Calculated properties

Crystal; Symmetry; System; expt.; Functional; Remark; top zone-centre optical mode [cm⁻¹]
ZnCu2GeTe4; I-42m; -; -; MACE-MPA-0 (machine-learned potential); without LO-TO splitting; 199
B2 MgAu; -; +2.25% biaxial strain parallel to (001), zero out-of-plane strain; -; HSE12+SOC; without LO-TO splitting; 182
ordered Cd0.5Mg0.5S0.5Te0.5; Pmm2; (100)-plane biaxial strain: -2.25%; -; DFT-r2SCAN; without LO-TO splitting; 340
ordered In1.5Ga0.5BP3; P3m1; -; -; DFT-PBEsol; without LO-TO splitting; 734
InKS2; I-4m2; -; -; DFT-r2SCAN; without LO-TO splitting; 300
Hf2N2Se; P63/mmc; -; -; DFT-PBEsol; without LO-TO splitting; 633
NbTiPb2O6; P4/mmm; (001)-plane biaxial strain: +1%; -; DFT-PBEsol; without LO-TO splitting; 648
HfMnCoRh; F-43m; -; -; PET-OMat-S (machine-learned potential); without LO-TO splitting; 202
CoFeCrSi; F-43m; -; -; DFT-PBEsol; without LO-TO splitting; 349
CuMnSe2; P-4m2; -; -; r²SCAN+rVV10; without LO-TO splitting; 261
Cd2HgSSe2; P3m1; -; -; DFT-PBEsol; without LO-TO splitting; 263
TiMoSSe3; P3m1; +0.8% biaxial strain in the (0001) plane; -; GFN1-xTB (tight binding); "doubtful: it relaxed to a cell whose proportions differ from the given one's by over 8%; without LO-TO splitting"; 308
Ag2RuSc3; P4/mmm; uniaxial strain ε = -1% along [001]; -; DFT-r2SCAN; without LO-TO splitting; 294
Sc2PC; R-3m; -; -; MACE-MPA-0 (machine-learned potential); without LO-TO splitting; 446
HfTiCN; P4mm; -; -; DFT-PBEsol; without LO-TO splitting; 691
GaN; R3m; +0.8% biaxial strain in the (0001) plane; unstrained GaN (F-43m): highest zone-centre phonon = 552 cm⁻¹; DFT-r2SCAN; without LO-TO splitting; 717
Cu3FeSi6N6; P-31m; -; -; DFT-PBEsol; without LO-TO splitting; 1267
CdCu2SiSSe3; Cm; uniaxial strain ε = -1.6% along [100]; -; DFT-r2SCAN; without LO-TO splitting; 466
TaNbTiN3; Cm; -; -; DFT-PBEsol; without LO-TO splitting; 628
Li2ScO6Cl; R-3; -; -; DFT-PBEsol; without LO-TO splitting; 730
ordered ZrTa0.5Nb0.5Ge; Immm; +3% biaxial strain parallel to (001), zero out-of-plane strain; -; PET-OMat-S (machine-learned potential); without LO-TO splitting; 229
Ag2MgSiSe4; I-42m; uniaxial strain ε = -3% along [001]; -; PET-MAD-S 1.6 (machine-learned potential); without LO-TO splitting; 402
Rh5Ta3; Cmmm; -; -; MACE-MPA-0 (machine-learned potential); without LO-TO splitting; 199
Ta2HfC3; P-3m1; -; -; DFT-r2SCAN; without LO-TO splitting; 710